According to PET-MAD-S 1.6 (machine-learned potential), TaMo2VSi4 in Pmm2 (remark: doubtful: it relaxed to a cell whose proportions differ from the given one's by over 8%; without LO-TO splitting) has a highest optical phonon frequency at Γ of 409 cm^-1.

At the r²SCAN level, SnC in R3m (remark: without LO-TO splitting) shows a highest optical phonon frequency at Γ of 663 cm^-1.

At the GGA-PBEsol level, Y₂Pt₂In in Immm (remark: without LO-TO splitting) shows a highest optical phonon frequency at Γ of 186 cm^-1.

According to GGA-PBEsol, HgPbS₂ in Cm (remark: without LO-TO splitting) has a highest optical phonon frequency at Γ of 285 cm^-1.

According to DFT-LDA, ε-InSe (remark: without LO-TO splitting) has a highest optical phonon frequency at Γ of 231 cm^-1. When InSe (P-6m2) is measured, the highest zone-centre phonon is 226 cm⁻¹ (Raman scattering).

According to GGA-PBEsol, B₇P₂As₃Sb₂ in R3m (+3.6% biaxial strain in the (11-20) plane, other dimensions held) (remark: without LO-TO splitting) has a highest optical phonon frequency at Γ of 703 cm^-1.

At the GGA-PBEsol level, IrRhPt₁₀ in I4/mmm (at 1.5 GPa) (remark: without LO-TO splitting) shows a highest optical phonon frequency at Γ of 213 cm^-1.

According to GGA-PBEsol, 3R-AgGaO₂ (remark: without LO-TO splitting) has a highest optical phonon frequency at Γ of 653 cm^-1. Measurements on it find a highest zone-centre phonon of 674 cm⁻¹ (3-layer polytype, powder, Raman).

According to r²SCAN, CsMg₂Cd₂As₃ in Pmmm (remark: without LO-TO splitting) has a highest optical phonon frequency at Γ of 267 cm^-1.

At the DFT-LDA level, Ta₂Pb in I4/mmm (-2.4% biaxial strain in the (110) plane) (remark: without LO-TO splitting) shows a highest optical phonon frequency at Γ of 180 cm^-1.

At the r²SCAN level, B₂NSb in I4̄2d (remark: without LO-TO splitting) shows a highest optical phonon frequency at Γ of 811 cm^-1.

At the GGA-PBEsol level, ordered Pt₃Si₀.₅Ge₁.₅ in C2/m (+1.6% uniaxial strain along [100], other dimensions held) (remark: without LO-TO splitting) shows a highest optical phonon frequency at Γ of 273 cm^-1.